Calculated properties

compound	space group	case	theory	result	experimental value
FeTaSe3	C2/m, monoclinic	-	r²SCAN+rVV10	net magnetic moment μ 0.00 μ_B/atom	-
Cs5Co2F12	P4/m	-	r²SCAN+U	E_f -2.62 eV atom⁻¹	-
K2CoH7	P3m1	no spin	DFT (r2SCAN)	theoretical Eg 3.27 eV	-
Hg4OF2	Cc, monoclinic	-	r²SCAN+rVV10	net magnetic moment μ 0.00 μ_B/atom	-
Co3Pt	Pm-3m, cubic	-	DFT (r2SCAN)	D_calc 12.65 g/cm^3; cohesive energy Ec 5.05 eV atom⁻¹; density of states at the Fermi level 0.614 per eV per atom	-
NaGaO2	I-42d, tetragonal	-	r²SCAN+rVV10	average volume per atom 12.6 Å³/atom	NaGaO2 (Pna21): volume 13.12 Å³/atom (diffraction)
Ta2Co	I4/mcm, tetragonal	-	DFT (PBE)	net magnetic moment μ 0.00 μ_B/atom	-
V4TeS8Br4	Pmmn	-	r²SCAN+rVV10	highest magnetic moment on any atom 1.36 μB; μ_0M_s 0.00 T; energy advantage of parallel spin alignment over the best alternative arrangement -93 meV per magnetic atom	-